First-principles data

Ti6Ga2N in Fm-3m by MACE-MPA-0 (machine-learned potential) -> lowest optical phonon frequency at Γ (imaginary shown as negative) 107.9 cm^-1
Li7NbO6 in R3, -1% biaxial strain in the (11-20) plane by MACE-MPA-0 (machine-learned potential) -> E_strain 1.083 meV per atom, half-trace of the in-plane stress tensor (compression negative) -1.823 GPa
La2FeSn in Pnma by HSE12s -> electronic density of states near the Fermi level (within about 0.4 eV) 0.608 states/eV per atom
FePd7 in Fm-3m by r²SCAN -> bulk modulus B_0 185 GPa
Ag3CuAl4 in Pmmm by AM05 -> average volume per atom 15.4 Å^3/atom
TaCo2B4 in Immm by AM05 -> electronic density of states near the Fermi level (within about 0.2 eV) 0.283 states/eV per atom
CrNi2In in Pm-3m, same cell size and shape as CrNi2Al by r²SCAN -> electronic density of states near the Fermi level (within about 0.4 eV) 0.634 states/eV per atom, spin polarization near E_F 4.42 %, maximum local spin moment 2.568 Bohr magnetons
chalcopyrite silver indium diselenide in I-42d, +2.4% uniaxial strain parallel to [001] by rSCAN -> average volume per atom 28.1 Å^3/atom; vs observed: unstrained AgInSe2 (I-42d): volume = 27.00 Å³/atom (diffraction)
BiSc3O6 in R-3 by r2SCAN0 -> strong-absorption onset (α = 10 μm⁻¹) 5.825 eV, reflectance (589 nm) 12.16 %, real part of the complex refractive index at 589 nm 2.071, 589 nm extinction coefficient 0.000, real part of the complex refractive index at 193 nm 2.852, 193 nm extinction coefficient 0.520
MgCo2AsP in Cm by r2SCAN+rVV10 (remark: doubtful: it includes the strain energy of another functional's geometry) -> ΔE relative to the I4mm configuration -3.038 meV per atom
Ag3AuZn in C2/c by optPBE-vdW -> electronic density of states near the Fermi level (within about 0.2 eV) 0.294 states/eV per atom
AlBiSe in Cmc21 by PET-OMat-S (machine-learned potential) -> average volume per atom 30.4 Å^3/atom
La3Al15Ge5O37 in Cc by MACE-MPA-0 (machine-learned potential) -> formation energy from the elements -2.79 eV per atom
ordered Mg0.2Cd0.8O in I4/m, +2% uniaxial strain parallel to [100] by MACE-MPA-0 (machine-learned potential) -> E_strain 1.720 meV per atom, uniaxial stress (tension positive) 2.067 GPa
MoRuFe2 in P4/mmm by PBEsol (remark: not the ground state) -> electronic density of states near the Fermi level (within about 0.2 eV) 1.171 states/eV per atom, ⟨v_F⟩ 3.368 10⁵ m/s, spin polarization near E_F -30.54 %, maximum local spin moment 0.747 Bohr magnetons, magnetocrystalline anisotropy energy (positive for an easy axis) -0.022 meV per atom, uniaxial magnetocrystalline anisotropy constant K_u (positive for easy axis) -0.287 MJ/m³
tausonite (strontium titanium oxide) by SOGGA11-X -> calculated minimum direct energy gap 5.875 eV, median ħω of optical transitions 10.75 eV; vs observed: smallest direct gap = 3.75 eV (perovskite, ellipsometry)
SrBi2S4 in R-3m, same cell size and shape as CaBi2S4 by N12-SX -> calculated minimum direct energy gap 1.864 eV
RbKZnS in F-43m by HSE06 -> formation energy from the elements -0.49 eV per atom
Mo2RhNi5 in Amm2 by PBEsol -> calculated electronic band gap 0.00 eV
AgNCO in P21/m by r2SCAN+D3(BJ) -> average volume per atom 14.2 Å^3/atom; vs observed: volume = 14.89 Å³/atom (diffraction)
Cu2Ga4S6IBr in P1 by MN15 -> calculated minimum direct energy gap 4.120 eV
hexagonal vanadium disilicide, ε = +2% along [0001], all other strain components zero by LDA -> calculated electronic band gap 0.00 eV; vs observed: unstrained VSi2 (P6222): band gap = 0 eV (a metal, no gap)
MgYAg2 in P4/mmm by PET-OMat-S (machine-learned potential) -> average volume per atom 21.5 Å^3/atom
ZrMoSi in P-62m by PET-OMat-S (machine-learned potential) -> lowest optical phonon frequency at Γ (imaginary shown as negative) 128.7 cm^-1